How well do first-principles methods describe rhombohedral LaGaO3?

Lattice constant a: calculated: PBE 5.599 Å; PBEsol 5.526 Å; HSE06 5.526 Å; LDA 5.477 Å; r2SCAN 5.531 Å | expt.: 5.543 Å (diffraction); 5.543 Å (trigonal)
Lattice constant c: calculated: r2SCAN 13.35 Å; PBEsol 13.27 Å; LDA 13.16 Å; PBE 13.46 Å; HSE06 13.32 Å | expt.: 13.54 Å (high-temperature, LaAlO3 type, high-temperature phase, hexagonal axes)
Volume: calculated: HSE06 11.75 Å³/atom; PET-MAD-S 1.6+D3(BJ) (machine-learned potential) 11.64 Å³/atom; the RPA on the volume (on PBEsol's orbitals) 11.81 Å³/atom; PET-OMat-S (machine-learned potential) 12.19 Å³/atom; OFR2 11.7 Å³/atom; r2SCAN 11.79 Å³/atom; r²SCAN+D4 11.7 Å³/atom; PBE 12.19 Å³/atom; PET-OMAD-S+D3(BJ) (machine-learned potential) 11.68 Å³/atom; LDA 11.39 Å³/atom; PBEsol 11.7 Å³/atom; CHGNet 0.3.0 (machine-learned potential) 12.16 Å³/atom; r²SCAN+D3(BJ)-ATM 11.72 Å³/atom; MACE-MPA-0 (machine-learned potential) 12.13 Å³/atom | expt.: 11.91 Å³/atom (diffraction)